Calculated properties

At the PBEsol level, KLaSn2O6 in I-42m shows a volume of 13.3 Å³/atom.
At the r²SCAN level, orthorhombic ordered Hf0.5Ti0.5VGe in Cmcm shows a volume of 15.7 Å³/atom.
At the r²SCAN level, trigonal Ba2SeH2 in P-3m1 shows a volume of 27.5 Å³/atom.
At the r²SCAN level, tetragonal La2Cu4As3 in I-4m2 shows a volume of 19.5 Å³/atom.
At the r²SCAN level, trigonal LaCuS2 in P3m1 shows a volume of 22.8 Å³/atom. Experiment gives LaCuS2 (P21/c) a volume of 20.70 Å³/atom (diffraction).
According to MS0, tetragonal Be2Pr2GeO7 in P-421m (remark: not the ground state) has a volume of 11.8 Å³/atom. Experimentally, it has a volume of 11.87 Å³/atom (diffraction).
According to r²SCAN, orthorhombic Sc2NiAs in Amm2 has a volume of 17.7 Å³/atom.
According to PBEsol, LiAg2VS3Se in Cm has a volume of 25.6 Å³/atom.
According to MACE-MPA-0 (machine-learned potential), orthorhombic Ag5CuAu2 in Pmm2 has a volume of 17.3 Å³/atom.
According to EAM (force field), CoAg3Cu2 in P3m1 has a volume of 14.7 Å³/atom.
According to EAM (force field), rhombohedral Co2Pt2Ni3 in R3m has a volume of 12.0 Å³/atom.
At the r²SCAN level, tetragonal MgZr2ScRu2 in I4mm shows a volume of 18.8 Å³/atom.